With DFT-PBE, we obtain for CuGaSSe (Pmm2) (-1% biaxial strain in the (001) plane) a volume of 20.9 Å³ per atom.
With DFT (r2SCAN), we obtain for Co4 Nb1 W1 (P-6m2) (sheared by +3.6% between the [0001] and [1-100] axes) an electronic DOS in a window of about ±0.4 eV centered on the Fermi energy of 1.402 states/eV per atom, an energy relative to the unstrained structure of 4.631 meV/atom and a τ of 3.407 GPa.
With PET-MAD-S 1.6 (machine-learned potential), we obtain for Lu1 Ni2 Si2 (I4/mmm) (-2% (001) biaxial strain) (remark: without LO-TO splitting) a top zone-centre optical mode of 400 1/cm.
Calculations on Cl1 Hg2 P1 (P3m1) with PBE+D3(BJ) (remark: doubtful) yield a Fermi velocity averaged over the Fermi surface of 3.757 10⁵ m/s.
With PET-OMat-S (machine-learned potential), we obtain for Au1 In1 Li4 Pb2 (R-3m) a lowest optical phonon frequency at Γ (imaginary shown as negative) of 30.84 1/cm.
With DFT-PBEsol, we obtain for C1 N1 Nb1 Ta1 (Pmm2) (-1.2% (010) biaxial strain) an a of 2.817 angstrom, a length of lattice vector b of 2.997 angstrom, a c of 5.098 angstrom, a theoretical density of 11.57 g/cc, an average nearest-neighbor distance of 2.205 angstrom and a shortest N–neighbor distance in the first coordination shell of 2.216 angstrom.
Calculations on Ag2TaSbO6 (R-3) with DFT-PBE yield a formation energy from the elements of -1.46 eV/atom.
Calculations on C2 Ge1 Re4 Si1 Y2 (Amm2) (P = 6 GPa) with SCAN yield an electronic DOS in a window of about ±0.2 eV centered on the Fermi energy of 0.456 states/eV per atom.
With DFT (LDA), we obtain for CuAu-ordered Ga2AsSb (remark: doubtful) an elastic modulus C44 of 45.16 GPa, an isotropic Poisson ratio (VRH) of 0.261, an empirically predicted hardness HV of 5.412 GPa, an aggregate compressional wave velocity VP of 4.450 km/s, an aggregate shear-wave velocity VS of 2.532 km/s and an elastic Debye temperature θD of 286.7 K.
With DFT-PBE, we obtain for Al8 As1 P7 (Pmm2) a formation energy from the elements of -0.61 eV/atom.
With DFT-PBE, we obtain for Cd1 O6 Zn5 (Cm) (-4.5% (010) biaxial strain, out-of-plane dimension fixed) (remark: doubtful) an energy relative to the unstrained structure of 49.07 meV/atom.
With DFT (r2SCAN), we obtain for C2 Na2 Pd1 (P-3m1) a me* of 0.23 m_e.
With PET-MAD-S 1.6+D3(BJ) (machine-learned potential), we obtain for wurtzite HgTe (P63mc) (on the lattice of CdTe) a bulk elastic modulus of 45 GPa. In the lab, unstrained HgTe (F-43m) shows a bulk modulus of 42.3 GPa.
Calculations on S1 Se1 Ta1 (P2/m) with PBE+D3(BJ) yield an electronic DOS in a window of about ±0.4 eV centered on the Fermi energy of 0.448 states/eV per atom and a ΔE vs. R3m order of -4.145 meV/atom.
With DFT-PBEsol, we obtain for Ga1 In1 Se2 (P4/mmm) a formation energy from the elements of -0.40 eV/atom.
With DFT-PBE, we obtain for Cr1 O2 W1 (P-6) a magnetic moment of 0.77 μB per atom.
Calculations on 1T-PtTe2 (+2% (10-10) biaxial strain, out-of-plane dimension fixed) with DFT (LDA) yield an electronic DOS in a window of about ±0.2 eV centered on the Fermi energy of 0.431 states/eV per atom.
Calculations on Mo1 S2 Se2 W1 (P-6m2) with optB86b-vdW (remark: doubtful) yield a mh* (harmonic average over directions) of 0.844 m_e.
With DFT (r2SCAN), we obtain for a 2D slab of Hf1 S2 Ta1 Te2 (ε_biax = -0.5% in plane) a workfunction of 4.65 eV.
With PET-OMAD-S (machine-learned potential), we obtain for As1 Br1 Ca1 Cd1 (Pmm2) a bulk elastic modulus of 22 GPa.
With DFT (r2SCAN), we obtain for a sheet of CdCl2 (-1% biaxial strain in its plane) a computed band gap Eg of 4.69 eV.
With DFT-PBE, we obtain for Al1 In5 Sb6 (P3m1) a computed band gap Eg of 0.00 eV.
With r2SCAN+rVV10, we obtain for GaAlNAs (Pmm2) (+1.5% biaxial strain in the (001) plane) an electronic DOS in a window of about ±0.2 eV centered on the Fermi energy of 0.107 states/eV per atom.
With WC, we obtain for As1 Se3 Tl3 (R3m) (-1% (10-10) biaxial strain) a me* of 0.55 m_e.